Formula	Symmetry	System	observed	Method	Result
Pb₆S₅Se	C2/m	(100) face, 6.4 Å thick film	-	PET-OMat-S (machine-learned potential)	specific surface energy 0.46 J m⁻²
alpha-tin monoselenide	Pnma	2D sheet, 3 ML	bulk SnSe (orthorhombic (GeS-type, Pnma)): smallest direct gap = 1.07 eV (single crystal, 20 K, photoreflectance)	HSE06	calculated Eg (direct) 1.444 eV